Simulation summary

In the lab, bulk InGaO3 (β-Ga2O3 type, C2/m) shows a band gap of 3.3 eV (approximate). Calculations on the (100) surface of monoclinic InGaO3 (C2/m) (19.0 Å film) with HSE06@PBE (remark: doubtful: differences from other cells or methods may come from unequal k-meshes, smearings or other settings) yield a calculated direct band gap of 3.360 eV.
As measured, bulk HgTe (F-43m) has a band gap of 0.0 eV (300 K). Calculations on the zinc-blende HgTe(110) surface (t_film = 11.5 Å) with r2SCAN yield a calculated direct band gap of 0.607 eV.
As measured, MgZnO2 (alloy, P63mc) has a band gap of 4.5 eV (film). Calculations on MgZnO2 (R3m) with PBEsol yield a calculated direct band gap of 1.599 eV.
Measurements on bulk TiO2 (rutile, P42/mnm) find a smallest direct gap of 3.2 eV. With HSE06, we obtain for the rutile TiO2(100) surface (P42/mnm, No. 136) (t_film = 11.5 Å) a calculated direct band gap of 3.629 eV.
Calculations on a two-dimensional crystal of MoSSe (Cm, No. 8) (1 monolayer) with HSE06@PBE yield a calculated direct band gap of 2.166 eV.
As measured, bulk RbF (Fm-3m) has an optical gap of 9.5 eV (lowest absorption peak). With LDA, we obtain for the (001) surface of RbF (Fm-3m) (10.9 Å film) a calculated direct band gap of 5.236 eV.
Experiment gives InP (F-43m) a band gap of 1.29 eV (298 K). With r²SCAN+rVV10, we obtain for cubic InP (F-43m, No. 216) a calculated direct band gap of 1.115 eV.
With PBE, we obtain for the (100) surface of SnSi3 (Fmm2) (8.1 Å film, hydrogen-capped) a calculated direct band gap of 1.274 eV.
In experiments on bulk C (diamond, Fd-3m), the smallest direct gap is 7.12 eV (single crystal, 133 K, reflectance). With HSE06@PBE, we obtain for a (10-11) slab of lonsdaleite (C) (P63/mmc, No. 194) (H-terminated 8.7 Å slab) a calculated direct band gap of 3.152 eV.
In the lab, bulk MgO (rock salt, Fm-3m) shows a band gap of 7.7 eV. Calculations on the (110) surface of MgO (Fm-3m) (10.5 Å film) with PBE0@PBE yield a calculated direct band gap of 4.348 eV.
When Bi2S3 (Pnma) is measured, the smallest direct gap is 1.7 eV (electrodeposited film). Calculations on a two-dimensional crystal of Bi2S3 (R-3m, No. 166) (3-layer) with HSE06@PBE yield a calculated direct band gap of 1.355 eV.
Calculations on BiSbTe3 (P21/m, No. 11) with HSE06@PBE yield a calculated direct band gap of 0.607 eV.
Calculations on the YScO3(010) surface (P21/m, No. 11) (t_film = 3.7 Å) with HSE06 yield a calculated direct band gap of 4.858 eV.
Experiment gives bulk Nb3Br8 (layer-dimerized low-temperature phase, R-3m) an optical gap of 0.37 eV (single crystal, FTIR transmission spectroscopy). With PBE+D3(BJ), we obtain for a two-dimensional crystal of Nb3Br8 (R-3m, No. 166) (2-layer) a calculated direct band gap of 0.234 eV.
Calculations on Sr2HfSnO6 (I4/m, No. 87) with HSE06 yield a calculated direct band gap of 6.340 eV.
Experiment gives YNbO4 (C2/c) an optical gap of 4.4 eV (at an unstated temperature, from Tauc plots of transmittance, on a single crystal). With r²SCAN+D3(BJ)-ATM, we obtain for monoclinic YNbO4 a calculated direct band gap of 4.311 eV.